At the rVV10 level, FeBr3 (space group R-3, No. 148) (at 1 GPa) shows a maximum atom-resolved spin moment of 3.635 Bohr magnetons. Experimentally, FeBr3 (R-3) at ambient pressure has an ordered moment of 4.9 μB (single crystal, for Fe, 4.8 K, single-crystal neutron diffraction).
At the r²SCAN+D3(BJ) level, O (space group P4_2/mnm, No. 136) shows a maximum atom-resolved spin moment of 0.832 Bohr magnetons.
According to HSE06, Mn6S4SeTe (space group Cm) (+1.5% uniaxial strain along [001]) (remark: not the ground state) has a maximum atom-resolved spin moment of 4.604 Bohr magnetons, an elastic strain energy of 0.818 meV/atom and a σ_uniaxial (tensile > 0) of 0.714 GPa.
According to SCAN+rVV10, MoVTe4 (space group P-3m1, No. 164) (-2% biaxial strain in the (0001) plane) has a maximum atom-resolved spin moment of 1.223 Bohr magnetons.
At the r2SCAN level, Rb6Fe2O5 (space group Cm, No. 8) shows a maximum atom-resolved spin moment of 3.445 Bohr magnetons.
At the r²SCAN+rVV10 level, Sc2TiBiO6 (space group R3, No. 146) shows a maximum atom-resolved spin moment of 0.362 Bohr magnetons.
According to r2SCAN, Fe2P2O7 (space group C2/m, No. 12) (+1% uniaxial strain along [010]) has a maximum atom-resolved spin moment of 3.694 Bohr magnetons.
According to LDA+U+SOC, CmCl3 (space group P6_3/m, No. 176) (+1.2% shear strain between [11-20] and [1-100]) has a maximum atom-resolved spin moment of 6.418 Bohr magnetons and a magnitude of the largest atomic orbital magnetic moment of 0.112 Bohr magnetons.